DFT results

According to revTPSS, T′-neodymium cuprate (remark: 4f moments left out) has a μ_spin(Cu) of 0.07 Bohr magnetons. Measurements on it find an ordered moment of 0.4 μB (single crystal, for Cu, 78 K, neutron diffraction).
At the r2SCAN0 level, cubic perovskite calcium titanate shows an E_form of -3.45 eV/atom. Experimentally, CaTiO3 (Pnma) has a formation enthalpy of -1660.6 kJ/mol (298 K).
At the B3LYP level, tetragonal AuCsI3 perovskite (structure from r2SCAN with the rVV10 vdW correction) shows a calculated energy band gap of 1.10 eV. When it is measured, the band gap is 1.31 eV (mixed-valence double perovskite, direct).
According to an optimally tuned hybrid with spin-orbit coupling, orthorhombic germanium selenide (structure from r2SCAN with the rVV10 vdW correction) has a calculated energy band gap of 1.37 eV. In experiments on GeSe (Pnma), the band gap is 1.0 eV (single crystal, optical absorption).
At the LAK level, tetragonal Sn2ZnSr2OS6 [P-421m, #113] shows an E_form of -1.43 eV/atom.
At the optB88-vdW level, InTi2C MAX phase shows an average volume per atom of 15.1 Å³ per atom.
According to HISS, chalcopyrite CuGaTe2 [I-42d] (on the r2SCAN+rVV10 structure) has a calculated energy band gap of 1.77 eV. In the lab, it shows a band gap of 1.24 eV (at about 300 K).
At the RPBE level, orthorhombic KYTe2O6 [Pnma, #62] shows an average volume per atom of 20.4 Å³ per atom. Experimentally, KYTe2O6 (Pnma) has a volume of 17.39 Å³/atom (298 K, diffraction).
At the SCAN level, Bi2CdS4 [C2/m] shows a calculated E_g (direct) of 1.75 eV.
At the RPBE level, goslarite (ZnSO4·7H2O) shows an orientation-averaged shear modulus G of 8.56 GPa, an isotropic modulus of elasticity E of 21.6 GPa, a polycrystalline Poisson's ratio ν of 0.263, a C11 of 29.2 GPa, a C12 of 13.2 GPa and a C13 of 9.3 GPa.
At the B3LYP level, B2 ruthenium aluminide [Pm-3m, #221] shows a magnetic moment per atom of 0.00 μ_B/atom.
At the revPBE+D3 level, beta-AuTi3 shows a magnetic moment per atom of 0.00 μ_B/atom.
According to vdW-DF-cx, delta-niobium nitride has an E_form of -1.20 eV/atom. Experiment gives NbN (phase not stated) a formation enthalpy of -236.4 kJ/mol (298.15 K).
According to r²SCAN, inverse spinel nickel ferrite [Imma, #74] (remark: in the model cell's axes, which needn't be the real crystal's) has a C11 of 314 GPa, a C12 of 132 GPa, a C13 of 150 GPa, a C33 of 273 GPa, a C44 of 79.3 GPa and a C66 of 60.5 GPa.
According to B3LYP, orthorhombic GaTb4SbS9 [Aea2, #41] (remark: 4f levels left out) has a calculated E_g (direct) of 3.57 eV. Experimentally, it has a band gap of 2.44 eV (orthorhombic).
According to vdW-DF3-opt2, zinc-blende cadmium selenide has a C33 of 59.4 GPa, a C44 of 20.9 GPa and a C66 of 20.9 GPa.
According to r2SCANh, orthorhombic ScSI [Pmmn, #59] has a cell parameter a of 3.920 Å, a b lattice parameter of 5.074 Å and a c-axis length of 9.377 Å.
According to revTPSS, HfRh3 [Pm-3m] has an E_form of -0.74 eV/atom.
At the LAK level, cubic Al2Fe3Si3O12 [Ia-3d, #230] shows an E_form of -2.58 eV/atom. Measurements on Al2Fe3Si3O12 (Ia-3d) find a formation enthalpy of -5249.8 kJ/mol (almandine, 298 K, calorimetry).
According to r2SCAN+rVV10, Sc5Pb3 [P63/mcm] has a cell parameter a of 8.480 Å and a c-axis length of 6.155 Å. When it is measured, a = 8.467, c = 6.158 Å (diffraction).
At the r2SCAN+D4 level, inverse spinel magnesium indium sulfide [Imma, #74] (remark: in the model cell's axes, which needn't be the real crystal's) shows a C11 of 131 GPa, a C12 of 38.4 GPa, a C13 of 66.2 GPa, a C33 of 98.0 GPa, a C44 of 42.5 GPa and a C66 of 15.9 GPa.
At the PBEsol level, zinc-blende BeS [F-43m] shows a cell parameter a of 4.843 Å. Experiment gives it a = 4.862 Å (zinc blende).
According to HSE06+D3, cubic ThS (thorium monosulfide) [Fm-3m, #225] has an average volume per atom of 22.1 Å³ per atom. Experiment gives it a volume of 22.80 Å³/atom (diffraction).
At the PET-OMAD, harmonic, on a structure that the potential relaxed and DFT didn't level, CsCl-type cesium bromide [Pm-3m, #221] shows a transverse optical phonon frequency at the Γ point of 67.3 cm^-1. Experiment gives it a zone-centre TO phonon of 73.8 cm⁻¹.